Computed values

- NaCl-type BaS: revTPSS bulk modulus B 43 GPa [expt.: bulk modulus 55.1 GPa (powder, isothermal, pressure derivative assumed 5.5, static compression)]
- CaZn2 in Imma, No. 74: vdW-DF3-opt2 bulk modulus B 48 GPa
- beta-PdH: revPBE+D3 bulk modulus B 200 GPa [expt.: bulk modulus 147 GPa (X-ray diffraction to 100 GPa)]
- NdB6 in Pm-3m: optB88-vdW bulk modulus B 176 GPa [expt.: bulk modulus 205 GPa (single crystal, 200 K, ultrasonic)]